Computed values

| Crystal | Symmetry | Case | experimental value | Theory | Remark | Result |
|---|---|---|---|---|---|---|
| CaCu5-type LaNi5 | P6/mmm, no. 191 | - | - | r2SCAN meta-GGA | - | net magnetic moment μ 0.30 μB per atom |
| orthorhombic CsB3O5 | P2_12_12_1, no. 19 | on the r2SCAN structure | optical gap 7.42 eV (absorption edge) | r2SCAN0 | - | calculated E_gap 8.29 eV |
| spinel CdCr2S4 | - | - | saturation moment per atom 0.843 μB (spinel) | r2SCAN0 | - | net magnetic moment μ 0.86 μB per atom |
| Ti2SnC MAX phase | P6_3/mmc, no. 194 | - | shear modulus 83.9 GPa, Young's modulus 207.4 GPa, Poisson's ratio 0.24 | r2SCAN meta-GGA | - | polycrystalline shear modulus G 99.8 GPa; orientation-averaged Young's modulus 243 GPa; Poisson's ratio (polycrystalline average) 0.218; C11 277 GPa; C12 84.7 GPa; C13 73.4 GPa |
| CdFe2O4 spinel ferrite | - | on the r2SCAN+U structure | CdFe2O4 (alloy, Fd-3m): smallest direct gap 2.1 eV (film, 130 nm, optical absorption) | G₀W₀@r2SCAN | - | calculated min. direct gap 2.84 eV |
| scheelite-type SrMoO4 | - | - | - | r2SCAN0 | - | maximum phonon frequency at Γ with the non-analytical term correction 960 cm-1 |
| melilite-type Sr2MgSi2O7 | - | - | optical gap 7.29 eV (powder, 10 K, host exciton peak in synchrotron VUV excitation spectrum) | rVV10 | - | calculated E_gap 4.27 eV |
| MgCr2O4 | Cmcm | - | bulk modulus 185.4 GPa (with its pressure derivative fixed at 4, by x-ray diffraction under pressure) | DFT (PBEsol) | - | bulk modulus B0 201 GPa |
| orthorhombic Ba2InSbSe5 | Cmc2_1, no. 36 | - | a = 4.305, b = 18.968, c = 13.034 Å (153 K, diffraction, on the paper's own axes) | SCAN | - | a 4.317 Å; lattice constant b 19.183 Å; lattice parameter c 13.241 Å |
| orthorhombic K4Nb2S11 | Pca2_1, no. 29 | - | - | rVV10 | - | formation enthalpy -0.98 eV per atom |
| LuMnO3 | P63cm | - | a = 6.046, c = 11.41 Å (hexagonal) | DFT-LDA | - | a 5.865 Å; lattice parameter c 11.286 Å |
| beta-GaN | - | - | band gap 3.3 eV (cubic) | r2SCANh | - | calculated min. direct gap 2.93 eV |
| K2Mo2O7 | P-1 | - | - | DFT (PBEsol) | - | high-frequency dielectric constant 3.36 |
| phenacite-type Li2MoO4 | - | - | volume 13.49 Å³/atom (150 K, diffraction) | r2SCAN+D3 | - | cell volume per atom 13.2 Å3/atom |
| rock salt YbTe | - | - | volume 32.31 Å³/atom (diffraction) | r2SCAN-L | - | cell volume per atom 31.0 Å3/atom |
| orthorhombic GdFeO3 | - | - | - | PBE+U | - | maximum phonon frequency at Γ with the non-analytical term correction 596 cm-1 |
| orthorhombic LuNi | Pnma, no. 62 | - | formation enthalpy -0.49 eV per atom (give or take 0.023, by high-temperature direct synthesis calorimetry) | r2SCAN+D4 | - | formation enthalpy -0.44 eV per atom |
| bismuthinite (Bi2S3) | Pnma | - | - | revPBE | it relaxed far from the starting structure; the highest polar mode's | νTO(Γ) 295 cm-1 |
| Li2SO4·H2O | P21 | - | a = 5.455, b = 4.869, c = 8.176 Å (diffraction, on the paper's own axes) | AM05 | - | a 5.550 Å; lattice constant b 4.865 Å; lattice parameter c 8.259 Å; angle between the a and c axes 106.82 ° |
| cubic CoSb3 | Im-3, no. 204 | - | formation enthalpy -67 kJ/mol (skutterudite) | DFT (PBEsol) | - | formation enthalpy -0.21 eV per atom |
| monoclinic BaNd2Ti3O10 | P2_1/m, no. 11 | - | - | DFT (PBEsol) | it relaxed far from the starting structure | formation enthalpy -3.32 eV per atom |
| chalcopyrite CuGaSe2 | I-42d, no. 122 | - | a = 5.614, c = 11.03 Å (chalcopyrite, 298 K) | HSE06 hybrid DFT | - | a 5.648 Å; lattice parameter c 11.113 Å |
| uraninite (UO2) | - | - | C44 64.1 GPa (fluorite, single crystal) | r2SCAN0 | - | C33 411 GPa; C44 73.0 GPa; C66 73.0 GPa |
| cubic VN | - | - | Debye temperature 420 K (B1, calorimetric, computed per mole of metal atoms only, low-temperature specific heat) | DFT (PBE) | - | longitudinal sound speed 9.21 km s⁻¹; vT 5.02 km s⁻¹; Debye temperature (ΘD) 805 K |
| zinc-blende AlAs | F-43m | - | Debye temperature 417 K (cubic, 300 K) | r2SCANh | - | Debye temperature (ΘD) 411 K |
| half-Heusler HfCoSb | - | - | - | HSE06 hybrid DFT | - | cell volume per atom 18.1 Å3/atom |
| 2H-MoSe2 | P6_3/mmc, no. 194 | - | band gap 1.16 eV (2H, single crystal, 300 K, FTIR transmission) | r2SCAN0 | - | calculated E_gap 2.43 eV |
| scheelite-type CaWO4 | - | - | shear modulus 37.23 GPa (tetragonal, 293 K, Hill average of measured adiabatic single-crystal elastic constants), Young's modulus 96 GPa, Poisson's ratio 0.299 (tetragonal, 293 K, Hill average of measured adiabatic single-crystal elastic constants), C11 143 GPa (single crystal, 293 K), C12 61 GPa (scheelite, single crystal, 298 K), C13 50.4 GPa (single crystal, 293 K) | r2SCANh | - | polycrystalline shear modulus G 39.3 GPa; orientation-averaged Young's modulus 102 GPa; Poisson's ratio (polycrystalline average) 0.302; C11 156 GPa; C12 67.9 GPa; C13 48.4 GPa |
| hexagonal RbSc(SeO3)2 | P6_3mc, no. 186 | - | a = 5.593, c = 12.233 Å (298 K, diffraction) | revTPSS | - | a 5.649 Å; lattice parameter c 12.537 Å |
| alpha-Li3N | - | - | - | r2SCAN+rVV10 | - | E_coh 2.88 eV per atom |
| MnB4 | P21/c | - | bulk modulus 254 GPa (monoclinic, Peierls-distorted, synchrotron powder X-ray diffraction in diamond anvil cell) | revTPSS | - | bulk modulus B0 292 GPa |
| cubic SrTiO3 | Pm-3m | - | bulk modulus 173.3 GPa (cubic perovskite) | optB86b-vdW | - | bulk modulus B0 181 GPa |